With MACE-MPA-0 (machine-learned potential), we obtain for monoclinic TiInN₂ (No. 12) (+1% uniaxial strain along [010]) a cell volume per atom of 11.5 Å³ per atom. With AM05, we obtain for face-centered cubic Au a cell volume per atom of 17.2 Å³ per atom. In experiments on it, the volume is 16.88 Å³/atom (293 K, diffraction).